DFT results

- orthorhombic V2O5 (space group Fdd2), neutral Va_O (site 2 of 3), 28-atom cell: evGW0@PBEsol (remark: doubtful) calculated widest gap in the density of states around E_F 3.324 eV [experiment: undoped V2O5 (Pmmn): band gap = 2.23 eV]
- orthorhombic GeS2 (space group Fdd2), Mn_Ge (site 1 of 2), 1 in 12: PBEsol calculated widest gap in the density of states around E_F 0.623 eV, calculated energy of the lowest unoccupied state relative to the highest occupied state 0.623 eV [experiment: undoped GeS2 (amorphous): optical gap = 3.2 eV (298 K, approximate)]
- rhombohedral InYSe3 (space group R-3), neutral Va_In, 30-atom cell: LDA (remark: doubtful: the moment doesn't fit the electron count, so bands are partly filled on this k-mesh) calculated widest gap in the density of states around E_F 0.771 eV, calculated energy of the lowest unoccupied state relative to the highest occupied state 0.000 eV
- monoclinic B4PAs2Sb (space group Cm): GFN1-xTB (tight binding) calculated widest gap in the density of states around E_F 1.070 eV, calculated energy of the lowest unoccupied state relative to the highest occupied state 1.070 eV
- triclinic ScBaTe3 (space group P-1), Lu_Sc, 1 in 6: v2-sregTM calculated widest gap in the density of states around E_F 1.164 eV, calculated energy of the lowest unoccupied state relative to the highest occupied state 1.164 eV
- c-BN, Ni_B, 1 in 27: HSE06 (remark: doubtful) calculated widest gap in the density of states around E_F 2.268 eV [experiment: undoped BN (zincblende, F-43m): band gap = 6.4 eV (300 K)]
- tetragonal Ag2MgGeS4 (space group I-4), Pb_Ge, 1 in 5: PBEsol calculated widest gap in the density of states around E_F 0.606 eV, calculated energy of the lowest unoccupied state relative to the highest occupied state 0.606 eV
- monoclinic AlGa2In3Sb6 (space group P2), neutral Al_Ga, 24-atom cell: r2SCAN calculated widest gap in the density of states around E_F 0.425 eV, calculated energy of the lowest unoccupied state relative to the highest occupied state 0.425 eV
- orthorhombic Tl4KBr5 (space group Immm), Cl_Br (site 1 of 3), 1 in 15: HSE12 calculated widest gap in the density of states around E_F 3.490 eV, calculated energy of the lowest unoccupied state relative to the highest occupied state 3.490 eV
- tetragonal ordered Cs0.5Rb0.5H (space group P4/mmm), neutral Cs_i, 32-atom cell: PBEsol calculated widest gap in the density of states around E_F 2.369 eV, calculated energy of the lowest unoccupied state relative to the highest occupied state 0.000 eV
- stannite Cu2CdSnS4 (space group I-42m), Se substituting for Cd, 1 in 4: revM06 calculated widest gap in the density of states around E_F 2.883 eV, calculated energy of the lowest unoccupied state relative to the highest occupied state 2.883 eV [experiment: undoped Cu2CdSnS4 (stannite, I-42m): band gap = 1.24 eV (300 K, direct, average or recommended value)]
- quartz (SiO2) (space group P3_221), Li_Si, 16.7% Li: PBE0 (remark: doubtful: the cells may differ in a second way, such as a distortion that only some of them made, so their differences needn't come from the stated change) calculated widest gap in the density of states around E_F 3.754 eV [experiment: undoped SiO2 (quartz, P3121): band gap = 9.0 eV (approximate)]
- Ca2Al2O5 (space group Ima2), Ce substituting for Ca, 1 in 8: HSE06 calculated widest gap in the density of states around E_F 2.160 eV, calculated energy of the lowest unoccupied state relative to the highest occupied state 1.015 eV, net spin magnetisation per cell 2 μB, maximum site-projected spin moment 1.094 μB
- monoclinic MoK2O2S2 (space group C2/c), Te_S, 1 in 8: DSH calculated widest gap in the density of states around E_F 3.614 eV, calculated energy of the lowest unoccupied state relative to the highest occupied state 3.614 eV
- YScInN3 (space group Pmmn), Pb substituting for In, 1 in 8: HSE06 calculated widest gap in the density of states around E_F 1.315 eV, calculated energy of the lowest unoccupied state relative to the highest occupied state 0.000 eV
- stannite SnCdCu2Te4, S_Te, 6.25% S: HSE06 (remark: doubtful) calculated widest gap in the density of states around E_F 0.651 eV
- orthorhombic ZnGeN2 (space group Pna2_1): TASK calculated widest gap in the density of states around E_F 2.926 eV, calculated energy of the lowest unoccupied state relative to the highest occupied state 2.926 eV [experiment: band gap = 3.4 eV (vapor-liquid-solid grown, photoluminescence)]
- monoclinic Sb4O5Cl2 (space group P2_1/c): HSE06 calculated widest gap in the density of states around E_F 3.727 eV, calculated energy of the lowest unoccupied state relative to the highest occupied state 3.727 eV [experiment: band gap = 3.4 eV (powder, UV-vis absorption edge)]
- orthorhombic Si (space group P222_1), neutral H_i, 72-atom cell: HSE06 calculated widest gap in the density of states around E_F 0.648 eV, calculated energy of the lowest unoccupied state relative to the highest occupied state 0.648 eV, net spin magnetisation per cell 1 μB, maximum site-projected spin moment 0.164 μB [experiment: undoped Si (diamond, Fd-3m): band gap = 1.14 eV (298 K)]
- Al2PAs (space group C222), Si substituting for As (site 1 of 2), 1 in 12: GAM calculated widest gap in the density of states around E_F 1.702 eV, calculated energy of the lowest unoccupied state relative to the highest occupied state 0.000 eV
- orthorhombic Ca4NAsTe (space group Cmcm), P_As, 1 in 4: r2SCAN+D4 calculated widest gap in the density of states around E_F 1.055 eV, calculated energy of the lowest unoccupied state relative to the highest occupied state 1.055 eV
- orthorhombic Nb3NaO8 (space group Ibam): DD-PBE0 calculated widest gap in the density of states around E_F 3.865 eV, calculated energy of the lowest unoccupied state relative to the highest occupied state 3.865 eV
- Cs2NaTbCl6 (space group Fm-3m): HSEsol (remark: doubtful) calculated widest gap in the density of states around E_F 6.202 eV [experiment: Cs2NaTbCl6 (Fm-3m): optical gap = 5.08 eV (nanostructure, UV-vis absorption)]
- monoclinic IrK4O4 (space group C2/m), Cl_O, 1 in 16: HSE06 calculated widest gap in the density of states around E_F 1.971 eV, calculated energy of the lowest unoccupied state relative to the highest occupied state 1.971 eV, net spin magnetisation per cell 11 μB, maximum site-projected spin moment 1.431 μB